hexagonal K6AgAuO2 [P-6m2, No. 187] / HSE06 / ρ: 2.777 g cm⁻³ / average nearest-neighbor distance: 2.803 Å / a-axis length: 7.601 Å / length of lattice vector c: 6.830 Å / average nearest-neighbor distance at the 2-coordinate K site: 2.551 Å
cubic Zr3TiC [Pm-3m, No. 221] / WC / mean atomic volume: 18.6 A^3/atom
trigonal SrAg2Se2 [P-3m1, No. 164] / rSCAN / mean atomic volume: 24.9 A^3/atom
tetragonal Au2Sn [I4/mmm, No. 139] / LDA (VWN)+SOC / calculated band gap Eg: 0.00 eV
Ge2RuNbO6 [R3] / r2SCAN+rVV10 / magnetic moment: 0.10 μB/atom
Y3GaN [Pm-3m], +1.6% uniaxial strain along [001] / LDA / mean atomic volume: 20.3 A^3/atom
Pb2HfO4 [P42/mbc] / r2SCAN+rVV10 / mean atomic volume: 17.7 A^3/atom
orthorhombic Ca2ThTe3S [Amm2, No. 38] / r²SCAN / ρ: 4.946 g cm⁻³ / average nearest-neighbor distance: 2.981 Å / a-axis length: 4.449 Å / lattice parameter b: 12.07 Å / length of lattice vector c: 9.095 Å / average distance between Te and its 4 nearest neighbours: 3.173 Å
orthorhombic ordered NbAs0.125P0.875 [Cmm2, No. 35], under biaxial strain of +0.8% in the (010) plane / r2SCAN+SOC / mean atomic volume: 16.3 A^3/atom
trigonal MgLaNi2P2 [P-3m1, No. 164] / LDA / mean atomic volume: 15.2 A^3/atom
tetragonal Sr4PBiO [I4mm, No. 107] / PBEsol (remark: doubtful) / direction-averaged hole mass mh (harmonic mean): 0.277 m_e
orthorhombic LiAlSi2O6 [C222, No. 21] / HSE06 / heat of formation: -2.98 eV atom⁻¹ [experimental value: LiAlSi2O6 (α-spodumene, C2/c): formation enthalpy -3046 kJ/mol (298 K)]
monoclinic LaLuY2O6 [Pm, No. 6], uniaxial strain ∥ [100]: +1% / r²SCAN / static k value: 20.6
monoclinic Ca2Mn2Rh2As3P [C2, No. 5] / r2SCAN+rVV10 / near-Fermi-level density of states (DOS, window half-width ≈ 0.4 eV): 0.501 states/eV per atom / mixing energy relative to CaMnRhP2 and CaMnRhAs2 in the I-4m2 structure: 0.104 meV atom⁻¹
monoclinic Sr2SiF8 [C2/m, No. 12], uniaxial strain ∥ [001]: +2% / HSE06 / longest Si bond length in the first coordination shell: 1.720 Å / mean lateral strain ε_lat: -0.464 %
triclinic CuCd2As2O8 [P-1, No. 2] / LDA+U / magnetic moment: 0.08 μB/atom
orthorhombic Na2LiTlI4 [Cmmm, No. 65], ε_biax = +1% in the (010) plane, all other strains zero / r²SCAN / average nearest-neighbor distance: 3.177 Å / shortest Tl–neighbor distance in the first coordination shell: 3.458 Å / longest Tl bond length in the first coordination shell: 3.483 Å
tetragonal YHf2Rh3 [P4/mmm, No. 123] / r²SCAN / heat of formation: -0.92 eV atom⁻¹
half-Heusler LuNiSb / SCAN / calculated band gap Eg: 0.31 eV
BeZn3Te4 [P-4m2], +2.4% biaxial strain in the (100) plane, other dimensions held / HSE06 / calculated band gap Eg: 2.28 eV
tetragonal Ba2CrNbSO5 [I4mm, No. 107] / SevenNet-0 (machine-learned potential) (remark: not the ground state; without LO-TO splitting) / highest Γ-point phonon frequency: 624 1/cm
tetragonal WTiSi4 [P4/nmm, No. 129] / PBEsol / wavenumber of the lowest-lying optical phonon at the Brillouin zone centre (negative if imaginary): 100.8 1/cm / 300 K lattice-scattering resistivity in the basal plane: 26.27 uOhm cm / ρc (phonon-limited, 300 K): 73.26 uOhm cm / electron-phonon coupling parameter: 0.650 / average distance an electron travels between collisions at 300 K: 9.024 nm
Heusler FeCo2Ga, ε_biax = +2.4% in the (001) plane, all other strains zero / HSE03 / magnetic moment: 1.60 μB/atom [experimental value: unstrained FeCo2Ga (Fm-3m): net moment 1.26 μB/atom]
orthorhombic Ta2TiCN2 [Ama2, No. 40] / PBEsol (remark: without LO-TO splitting) / highest Γ-point phonon frequency: 774 1/cm
tetragonal NaMgAs [P4/nmm, No. 129] / RS-DDH / calculated Eg (direct): 1.790 eV
half-Heusler TaRhSn / PBEsol on HSE06 bands + SOC / isotropically averaged electron mobility μe at 300 K: 372.6 cm2/V·s / μh (300 K, directional average): 39.16 cm2/V·s
trigonal NiCu3In2 [P-3m1, No. 164], under biaxial strain of +1.2% in the (10-10) plane / r²SCAN / near-Fermi-level density of states (DOS, window half-width ≈ 0.2 eV): 0.296 states/eV per atom / strain energy: 1.784 meV atom⁻¹ / mean in-plane stress σ∥ (positive = tensile): 1.759 GPa
stannite-type CuMn2InSe4, ε_biax = -2.25% in the (001) plane, all other strains zero / LDA / magnetic moment: 0.00 μB/atom
tetragonal MoPt6Zn [P4/mmm, No. 123] / LDA / near-Fermi-level density of states (DOS, window half-width ≈ 0.2 eV): 0.683 states/eV per atom
Mo3N [R-3c] / PBEsol / 300 K lattice-scattering resistivity in the basal plane: 41.70 uOhm cm / ρc (phonon-limited, 300 K): 28.48 uOhm cm / electron-phonon coupling parameter: 0.786 / average distance an electron travels between collisions at 300 K: 2.576 nm
rhombohedral Zn4SnTe5 [R-3m, No. 166] / PBEsol / mean atomic volume: 24.1 A^3/atom
Y5Ga [P4/mmm] / PBEsol / heat of formation: -0.20 eV atom⁻¹